DFT results

Compound; Space group; Functional; E_form [eV atom⁻¹]; measured
SbOCl; I41/a; r²SCAN+rVV10; -1.24; SbOCl (monoclinic, P21/c): formation enthalpy = -374 kJ/mol
chalcopyrite zinc silicon arsenide; I-42d, #122; r²SCANh; -0.30; formation enthalpy = -92.9 kJ/mol
ordered Hf0.5Ti0.5O2; P2/c, #13; r2SCAN; -3.55; HfTiO4 (orthorhombic alpha-PbO2 type, disordered, Pbcn): formation enthalpy = -2034 kJ/mol (powder, 298 K, oxide-melt solution calorimetry with tabulated oxide enthalpies)
NaBa4Be2Zr2B6O18ICl2; P4_2nm, #102; PBEsol; -2.74; -
VMnRuOs; F-43m, #216; r2SCAN; -0.27; -
BiMoN3; R3c; r2SCAN; 0.14; -
Tl2Ba2Mg11Sb2F34; P-1; r2SCAN; -3.50; -
La2NiHfO6; P2_1/c, #14; r²SCAN+U; -3.35; -